crystal & space group & system & theory & remark & result & experiment \\
\hline
Sn3SeTe2 & P-3m1 & (11-20) surface, 6.7 Å film & r2SCAN meta-GGA & doubtful: it includes the strain energy of another functional's geometry & surface formation energy 0.46 J/m² & - \\
trigonal ZrSnS$_{4}$ & P3m1 & Sb replacing S (site 4 of 4), sublattice concentration 1/16 & AM05 & doubtful: the moment doesn't fit the electron count, so bands are partly filled on this k-mesh & net spin magnetization integrated over the cell 0.592 μ_B; highest spin moment of any atom 0.138 μ_B & - \\
rutile SnO2 & P42/mnm & (001) surface, 8.0 Å film & revTPSS & doubtful: it includes the strain energy of another functional's geometry & surface formation energy 2.09 J/m² & - \\
orthorhombic NbWMo$_{2}$S$_{8}$ & Pmm2 & neutral antisite S on the Mo sublattice (site 1 of 2), 24-atom supercell, elemental reference states & PET-MAD-S 1.6 (machine-learned potential) & doubtful: it includes the strain energy of another functional's geometry & E$_{form}$ 6.03 eV & - \\
orthorhombic BaSi$_{6}$N$_{8}$O & Imm2 & neutral missing Si atom (next to 4 N), 32-atom supercell, elemental reference states & PET-OMat-S (machine-learned potential) & - & E$_{form}$ 10.97 eV & - \\
orthorhombic Zn$_{3}$S$_{2}$Se & Imm2 & (010) face, 5.8 Å thick & HSE06@PBE & - & electron affinity (EA) 3.34 eV & - \\
monoclinic CoPtGeSi & P2$_{1}$ & - & revPBE & doubtful: it includes the strain energy of another functional's geometry & formation energy from the elements -0.27 eV per atom & - \\
monoclinic BaLa$_{2}$HfO$_{6}$ & P2$_{1}$/c & (001) face, 8.7 Å thick & WC & doubtful: it includes the strain energy of another functional's geometry & surface formation energy 1.12 J/m² & - \\
zincblende GaP & F$\bar{4}$3m & (110) face, 11.5 Å thick & DFT (PBEsol) & - & electron affinity (EA) 4.31 eV & electron affinity = 3.74 eV ((110) face, photoemission ionisation energy less the band gap) \\
MoP & - & (10$\bar{1}$0) slab, ~8 Å thick, outermost P replaced by C & DFT-LDA & - & N(E) within ~0.2 eV of E$_{F}$ 0.632 states/eV per atom & - \\
L10 FeNi & P4/mmm & (110) face, 5.2 Å thick & PW91 & - & N(E) within ~0.2 eV of E$_{F}$ 0.998 states/eV per atom; electron spin polarization in an energy window around E$_{F}$ -61.74 %; highest spin moment of any atom 2.920 μ_B & - \\
rhombohedral Hf$_{3}$Si$_{3}$N$_{8}$ & R3 & neutral missing N atom (next to 3 Si), simulation box of 28 atoms & WC & - & theoretical widest gap in the density of states around E$_{F}$ 1.163 eV; theoretical HOMO-LUMO energy gap ΔE$_{HL}$ 0.000 eV & - \\
SiGe & P3m1 & - & DFT (PBE) & - & theoretical E$_{g}$ 0.48 eV & Si0.5Ge0.5 (alloy, amorphous): optical gap = 1.45 eV (film, hydrogenated a-Si,Ge:H, about 50 at.% Ge, glow discharge, Tauc plot) \\
trigonal Ba$_{3}$SrTa$_{2}$O$_{9}$ & P$\bar{3}$m1 & - & MACE-MPA-0+D3(BJ) (machine-learned potential) & - & formation energy from the elements -3.21 eV per atom & - \\
trigonal ordered In$_{0.5}$Ga$_{0.5}$As & P3m1 & (11$\bar{2}$0) face, 10.3 Å thick & DFT (PBEsol) & - & valence band maximum below the vacuum level 5.01 eV & - \\
Sr2MgWO6 & I4/m & (100) surface, 8.4 Å film & r2SCAN meta-GGA & doubtful: it includes the strain energy of another functional's geometry & surface formation energy 1.49 J/m² & - \\